Measurements on CuGaS2 (chalcopyrite, I-42d) find a highest zone-centre phonon of 372 cm⁻¹ (Raman spectroscopy). When CuGaS2 (P3m1) is calculated with SevenNet-l3i5 (machine-learned potential) (remark: without LO-TO splitting), the ω_max(Γ) is 366 cm⁻¹.

We ran PET-MAD-S 1.6 (machine-learned potential) on W3MoO12 (Pmm2) (+1.5% biaxial strain in the (001) plane) and found that its cell volume per atom is 14.2 Å³ per atom.